We ran GGA-PBEsol on rhombohedral GeTe (+0.5% (0001) biaxial strain) and found that its calculated minimum direct energy gap is 0.524 eV.

When Mo₃WSe₈ (P6̄m2, #187) (+0.75% uniaxial deformation along [112̄0]) is calculated with vdW-DF-cx, the calculated minimum direct energy gap is 1.300 eV.

We ran HSE06+D3(BJ) on PtS₂Cl₆ (P1̄, #2) (at p = 2 GPa) and found that its calculated minimum direct energy gap is 3.078 eV.

We ran TASK on Cu2SnCl6 (R3) and found that its calculated minimum direct energy gap is 1.225 eV.

We ran HSE on Ba2CdO3 (Immm) (on the lattice of Sr2CdO3) and found that its calculated minimum direct energy gap is 3.815 eV.

When K2LiAlH6 (Fm-3m) (-0.8% biaxial strain in the (001) plane) is calculated with HSE, the calculated minimum direct energy gap is 4.038 eV.

We ran GGA-PBEsol on Zn₅BeSSe₅ (Pm, #6) (at p = 0.5 GPa) and found that its calculated minimum direct energy gap is 1.596 eV.

When AlIn₂N₃ (P3̄m1, #164) (+1.6% (0001) biaxial strain) is calculated with HSEsol, the calculated minimum direct energy gap is 2.108 eV.

When AlGaB₂Sb₄ (Pmm2, #25) is calculated with PBE0+SOC, the calculated minimum direct energy gap is 0.987 eV.

We ran r²SCAN+D3(BJ)-ATM+SOC on AlAgP₂Se₅S (P1, #1) and found that its calculated minimum direct energy gap is 1.848 eV.

We ran GW (G0W0@HSE06) on double perovskite La₂MgGeO₆ (at p = 10 GPa) and found that its calculated minimum direct energy gap is 6.854 eV.

When In₂MgGeN₄ (I4̄2m, #121) is calculated with DD-PBE0, the calculated minimum direct energy gap is 1.829 eV.

We ran DD-RSH-CAM on Ta₂O₅ (Pmmn, #59) (at the lattice parameters of V₂O₅) and found that its calculated minimum direct energy gap is 5.559 eV. As measured, unstrained Ta2O5 (Amm2) has a band gap of 4.0 eV (powder, diffuse reflectance).

When wurtzite GaP (P63mc) (+0.75% biaxial strain in the (10-10) plane) is calculated with M06-SX, the calculated minimum direct energy gap is 2.301 eV. In experiments on GaP (P63mc), the band gap is 2.19 eV (nanostructure, film, 10 K, photoluminescence excitation).

We ran B3LYP on NaScSe₂ (R3m, #160) (at the lattice parameters of ScAgSe₂) and found that its calculated minimum direct energy gap is 3.503 eV.

When AgAcOSe (P4/nmm, #129) is calculated with HSE, the calculated minimum direct energy gap is 1.936 eV.

When AlTlZnSe₃Te (P1, #1) is calculated with WC, the calculated minimum direct energy gap is 0.555 eV.

We ran HSE on Ti₂PbSrO₆ (Pmm2, #25) (at the lattice parameters of CaPbTi₂O₆) and found that its calculated minimum direct energy gap is 4.160 eV.

We ran GGA-PBEsol on BaPdO3 (P63mc) and found that its calculated minimum direct energy gap is 1.723 eV.

When GaIn₄P₃Sb₂ (Imm2, #44) is calculated with r²SCAN+SOC (remark: doubtful: the gap is so narrow that the bands may be crossed or inverted), the calculated minimum direct energy gap is 0.056 eV.

We ran evGW@r²SCAN on FeTeSe (Pmn21) and found that its calculated minimum direct energy gap is 1.024 eV.

We ran rVV10 on In2SrF4 (I4/mmm) and found that its calculated minimum direct energy gap is 2.567 eV.

We ran B3LYP on InLiS₂ (P4̄m2, #115) and found that its calculated minimum direct energy gap is 3.287 eV. As measured, InLiS2 (orthorhombic wurtzite-type (beta-NaFeO2 type), Pna21) has a band gap of 3.57 eV (single crystal, 300 K, optical absorption edge).

When SiSn (P6₃mc, #186) is calculated with r²SCAN, the calculated minimum direct energy gap is 0.667 eV.